Simulation summary

Ti2ZrAl6 (P6/mmm)
functional: PBEsol+SOC
density of states within about 0.2 eV of the Fermi level: 0.771 states/eV per atom

Ag<sub>2</sub>Cu<sub>3</sub>Al<sub>3</sub> (R32, rhombohedral)
functional: DFT-PBEsol
volume: 14 Å³ per atom

CaLaGa4 (Imm2)
functional: DFT-r2SCAN
remark: doubtful: two programs disagree under PBEsol
density: 5.730 g/cm³

LaPdMnGe2 (I-4m2)
functional: SevenNet-0 (machine-learned potential)
formation energy: -0.7 eV per atom

AlBN<sub>2</sub> (Pm, monoclinic), -1% uniaxial strain along [100]
functional: RS-DDH
calculated band gap: 3.2 eV

Si<sub>3</sub>P<sub>4</sub> (Fd-3m, cubic)
functional: DFT-PBEsol
remark: doubtful
density of states within about 0.4 eV of the Fermi level: 0.377 states/eV per atom

ScZrCuZn (P4mm, tetragonal)
functional: MACE-MPA-0 (machine-learned potential)
elastic constant C44: 56.89 GPa
Poisson's ratio (Hill average): 0.293
longitudinal speed of sound in a polycrystal: 4.743 km/s
transverse speed of sound in a polycrystal: 2.564 km/s
elastic Debye temperature: 325.8 K

Ag<sub>3</sub>Cd<sub>2</sub>BiO<sub>6</sub> (C2/m, monoclinic), -2% biaxial strain in the (010) plane
functional: MACE-MPA-0 (machine-learned potential)
energy relative to the unstrained cell: 6.799 meV/atom
mean in-plane stress, positive in tension: -3.281 GPa

TiRhNiCu (Pmmm)
functional: DFT-r2SCAN
density: 8.997 g/cm³
mean distance to the nearest neighbour: 2.545 Å
lattice constant a: 3.457 Å
lattice constant b: 3.737 Å
lattice constant c: 3.901 Å
mean distance from the Ti site to its 12 nearest neighbours: 2.617 Å

Be2Ge2PAs3 (C2)
functional: r2SCAN+D3(BJ)
formation energy: -0.3 eV per atom

Ta<sub>3</sub>Cr (P4/mmm, tetragonal), on the lattice of Ta3W
functional: BLYP
remark: doubtful: the cells may be in different spin or electronic states, so their differences needn't come from the stated change
density of states within about 0.2 eV of the Fermi level: 1.450 states/eV per atom
mean Fermi velocity: 3.912 10⁵ m/s

Al2Zr2O7 (Fd-3m)
functional: DFT-r2SCAN
volume: 11 Å³ per atom

Y<sub>3</sub>AlN (Pm-3m, cubic)
functional: DFT-PBEsol
density: 4.850 g/cm³
mean distance to the nearest neighbour: 2.557 Å
lattice constant a: 4.723 Å
mean distance from Y to its 2 nearest neighbours: 2.361 Å

Ba2LaNbO6 (C2/m)
functional: r2SCAN+D3(BJ)-ATM
static dielectric constant: 45
lab value: static permittivity 45 (Hakki-Coleman resonator)

LaIn<sub>2</sub>AuO<sub>6</sub> (P-1, triclinic)
functional: r2SCAN0+SOC
calculated smallest direct gap: 4.741 eV

Y<sub>2</sub>In<sub>2</sub>Se<sub>5</sub>S (Cm, monoclinic), -1.5% uniaxial strain along [001]
functional: HSE06+D3(BJ)
calculated smallest direct gap: 1.355 eV
energy relative to the unstrained cell: 1.115 meV/atom
uniaxial stress, positive in tension: -0.869 GPa

InGaSe<sub>2</sub> (C2/c, monoclinic)
functional: DFT-r2SCAN
formation energy: -0.6 eV per atom

Cd<sub>5</sub>S<sub>4</sub>Se (I-4, tetragonal)
functional: DFT-PBEsol
elastic Debye temperature: 210.8 K

BaSi<sub>2</sub> (P6<sub>3</sub>/mmc, hexagonal)
functional: r2SCAN-L
volume: 25 Å³ per atom
lab value: BaSi2 (P-3m1): volume 25.20 Å³/atom (diffraction)

PrRhSi (P4/nmm)
functional: MS-B86bl
remark: 4f moments left out
magnetic moment: 0.1 μB per atom

SnPb<sub>3</sub>C<sub>2</sub>Ge<sub>2</sub> (Pmm2, orthorhombic), -1.6% biaxial strain in the (001) plane
functional: DFT-HSE06
density of states within about 0.2 eV of the Fermi level: 0.211 states/eV per atom
energy relative to the unstrained cell: 4.323 meV/atom
mean in-plane stress, positive in tension: -1.858 GPa

NbMo3CN (Imm2)
functional: DFT-PBEsol
density of states within about 0.2 eV of the Fermi level: 0.419 states/eV per atom
shear modulus (Hill average): 165.9 GPa
Young's modulus (Hill average): 418.3 GPa
Drude plasma energy (mean over directions): 3.571 eV
resistivity times mean free path, ρλ (mean over directions): 17.21 10⁻¹⁶ Ω m²
Poisson's ratio (Hill average): 0.260

BaLi<sub>3</sub> (Pmmm, orthorhombic)
functional: DFT-PBEsol
volume: 30 Å³ per atom

MgCdSe2 (R3m)
functional: DFT-HSE06
lattice constant a: 4.279 Å
lattice constant c: 20.91 Å
density: 4.428 g/cm³
mean distance to the nearest neighbour: 2.596 Å
shortest distance from Cd to its first shell of neighbours: 2.647 Å
longest distance from Cd to its first shell of neighbours: 2.660 Å

CdSiS<sub>3</sub> (R-3, rhombohedral)
functional: PBEsol+D3(BJ)
formation energy: -0.7 eV per atom

ScTiNi4Al2 (P4/mmm), on the lattice of ScTiCu4Al2
functional: DFT-r2SCAN
phonon-limited resistivity at 300 K: 36 μΩ cm

CsNaSn2Sb2 (P-3m1)
functional: DFT-PBEsol
remark: without LO-TO splitting
highest zone-center phonon: 143 cm⁻¹

RbAuSeS (Pmc2<sub>1</sub>, orthorhombic)
functional: DFT (LDA)
volume: 26 Å³ per atom

GePb<sub>3</sub>SiC<sub>4</sub>Sn (P1, triclinic)
functional: DFT-HSE06
volume: 18 Å³ per atom

InAlSb<sub>2</sub> (R3m, rhombohedral), -0.8% uniaxial strain along [11-20]
functional: DFT-HSE06
remark: without LO-TO splitting
highest zone-center phonon: 323 cm⁻¹

Cu2Ga2SeS3 (C2)
functional: DFT-HSE06
formation energy: -0.7 eV per atom

Cd<sub>3</sub>ZnS<sub>4</sub> (I-42m, tetragonal)
functional: DFT-PBEsol
remark: without LO-TO splitting
highest zone-center phonon: 302 cm⁻¹